At the HSE06+D3 level, ordered In0.25Ga0.75Te0.5Se0.5 (space group No. 1) shows a volume of 29.3 Å³ per atom.

At the SevenNet-0 (machine-learned potential) level, orthorhombic DyAlO3 shows a volume of 10.4 Å³ per atom.

At the N12 level, PdCu3Ag5 (space group No. 44) shows a volume of 15.1 Å³ per atom.

At the MACE-MPA-0 (machine-learned potential) level, BaAg2O2 (space group No. 141) shows a volume of 19.7 Å³ per atom.

According to r2SCAN+rVV10, Sc4S (space group No. 166) has a volume of 22.6 Å³ per atom.

At the MACE-MPA-0 (machine-learned potential) level, BaCu2HfSe4 (space group No. 23) shows a volume of 27.8 Å³ per atom.

Experimentally, LiYF4 (I41/a) has a volume of 11.93 Å³/atom (diffraction). According to SevenNet-l3i5 (machine-learned potential), scheelite LiYF4 has a volume of 12.5 Å³ per atom.

At the DFT-r2SCAN level, CuAlSeTe (space group No. 24) shows a volume of 24.4 Å³ per atom.

At the DFT-r2SCAN level, ordered Sn1.5Ge2.5C (space group No. 44) shows a volume of 21.2 Å³ per atom.

At the PET-MAD-S 1.6 (machine-learned potential) level, ordered PbZn0.5Hg0.5Te2 (space group No. 10) shows a volume of 30.3 Å³ per atom.

According to SevenNet-l3i5 (machine-learned potential), Sc2CrReCSi2 (space group No. 1) has a volume of 15.0 Å³ per atom.

At the DFT-PBEsol level, TaW2Mo (space group Immm) shows a volume of 16.0 Å³ per atom.